AlB₁₂H₁₂ (P-1) by r²SCAN+rVV10 => minimum B–H interatomic distance 1.19 angstrom, minimum Al–H interatomic distance 1.91 angstrom
Cl₆CsMgRu (P312) by r²SCAN+rVV10 => volume 29.6 Å3/atom
BaPtZn (P-6m2) by r2SCAN => bulk modulus B 59 GPa
Co₃Hf₂Si (P6₃/mmc) by r2SCAN => spectral width of the hyperbolic regime 0.00 eV, mean interband ε″ (800–2500 nm) 44
C₁₀H₁₄CuO₄ (P2₁/c) by HSE06 => calculated smallest direct gap 3.69 eV
C₃Nb₂V₄Zn₃ (C2/c) by r2SCAN => number of 2p electrons per carbon atom in filled states 3.3, DOS-weighted average of E − EF over occupied C 2p states -4.54 eV
Cu₄O₉P₂ (P-1) by r²SCAN+U => volume 11.3 Å3/atom; vs experiment: volume 11.21 Å³/atom (diffraction)
CoCuHfSc (F-43m) by r2SCAN => N_3d(EF) of Sc in states/(eV·Sc atom) 0.52, N_5d(EF) of Hf in states/(eV·Hf atom) 0.71, N_3d(EF) of Co in states/(eV·Co atom) 0.23, N_3d(EF) of Cu in states/(eV·Cu atom) 0.14
BaN₄SrTi₂ (P4mm) by r²SCAN with spin–orbit coupling => SOC-induced valence-band spin splitting 0.00 meV, SOC-induced conduction-band spin splitting 0.00 meV
AsB₂Nb₄Sn (P-6m2) by r2SCAN => wavelength of the dip in R(λ) 400 nm, reflectance at the dip 45 %
KSb(NO3)F3 (Pbca) by r2SCAN => average K Bader charge 0.92 e, average Sb Bader charge 2.20 e, average N Bader charge 0.88 e, average O Bader charge -0.58 e, average F Bader charge -0.76 e
Al₂AuGaLa (Imm2) by r2SCAN => spectral width of the hyperbolic regime 0.00 eV, mean interband ε″ (800–2500 nm) 37
PdRh₄ (Immm) by r2SCAN => volume 13.9 Å3/atom
Y2Mg17 (R-3m) by r2SCAN => ε2 at 0.5 eV excluding the intraband (Drude) term 130, ε2 at 0.75 eV excluding the intraband (Drude) term 74, ε2 at 1 eV excluding the intraband (Drude) term 55, ε2 at 1.25 eV excluding the intraband (Drude) term 43, ε2 at 1.5 eV excluding the intraband (Drude) term 41, ε2 at 2 eV excluding the intraband (Drude) term 23
Ti2Nb6Mo (P-1) by r2SCAN => calculated band gap 0.00 eV
RaGdAgS3 (C2/m) by r²SCAN+rVV10 => average spin moment per Gd atom including induced moments 7 μ_B
strontium tungstate (SrWO₄) (P4/nbm) by r2SCAN => effective mass of electrons 1.50 mₑ
ClH₈N₄P (Pbcn) by r²SCAN+rVV10 shifted to the HSE06 gap => refractive index in the long-wavelength limit 1.61, electronic dielectric constant 2.59, index of refraction at 589 nm 1.62, birefringence Δn at long wavelengths 0.076, Δn(589 nm) 0.078, constringence 58
elpasolite CLLC (Fm-3m) by r²SCAN+rVV10 => heat of formation -2.53 eV atom⁻¹
CCuY (C2/m) by r2SCAN => ε2 at 3 eV excluding the intraband (Drude) term 9.7, ε2 at 5 eV excluding the intraband (Drude) term 6.4
CuMgSi (P4/nmm) by r2SCAN => wavelength of the dip in R(λ) 550 nm, reflectance at the dip 19 %
CmBO₃ (Pnma) by r2SCAN => hole mass along the b-axis 0.81 mₑ, c-axis hole mass mh,c 0.98 mₑ, m*h,a 14 mₑ
Ca₂Cu₄Ni₃ (Fmmm) by r2SCAN => principal EFG component Vzz at the Ca site 2.13 ×10²¹ V/m², calcium electric field gradient (EFG) asymmetry parameter 0.27, Ca quadrupolar coupling constant CQ (absolute value) 2.11 MHz, highest-frequency Ca NQR line 0.448 MHz, principal EFG component Vzz at the Cu site -3.75 ×10²¹ V/m², copper electric field gradient (EFG) asymmetry parameter 0.79
CSc₂Si₂Y₂ (I4/mmm) by r2SCAN => bulk modulus B 93 GPa
NdRbS₂ (R-3m) by r²SCAN+rVV10 => S quadrupolar coupling constant CQ (absolute value) 0.107 MHz, highest-frequency S NQR line 0.054 MHz
Au₂IrY₅ (Pbam) by r2SCAN => ε2 at 0.5 eV excluding the intraband (Drude) term 75, ε2 at 0.75 eV excluding the intraband (Drude) term 46, ε2 at 1 eV excluding the intraband (Drude) term 31, ε2 at 1.25 eV excluding the intraband (Drude) term 23, ε2 at 1.5 eV excluding the intraband (Drude) term 20, ε2 at 2 eV excluding the intraband (Drude) term 15
Bi₂Cl₉CsTl₂ (P-3m1) by r²SCAN+rVV10 => average Cs Bader charge 0.89 e, average Tl Bader charge 0.80 e, average Bi Bader charge 1.72 e, average Cl Bader charge -0.66 e
N₂Se₂Te (C2/m) by r²SCAN+rVV10 => principal EFG component Vzz at the N site -11.5 ×10²¹ V/m², nitrogen electric field gradient (EFG) asymmetry parameter 0.00, N quadrupolar coupling constant CQ (absolute value) 5.67 MHz, highest-frequency N NQR line 4.25 MHz, principal EFG component Vzz at the Te site 2.22 ×10²¹ V/m², tellurium electric field gradient (EFG) asymmetry parameter 0.02
AcB3O6 (Ibam) by r2SCAN => electron effective mass along the c axis 0.57 mₑ, electron effective mass along [100] 0.58 mₑ, electron effective mass along b 0.59 mₑ
AlCa₂Ge₃Ir₄ (P-4m2) by r2SCAN => ρλ product along the least favorable axis 30.5 ×10⁻¹⁶ Ω m²
rubidium bismuth molybdate (RbBiMo₂O₈) (P2₁/c) by r2SCAN => c-axis hole mass mh,c 1.2 mₑ, hole mass along the b-axis 6.3 mₑ, effective hole mass mh along the reciprocal axis a* 30 mₑ
Br₆Na₂SnTl (R3) by r²SCAN+rVV10 => magnetization M 0.00 Bohr magnetons per atom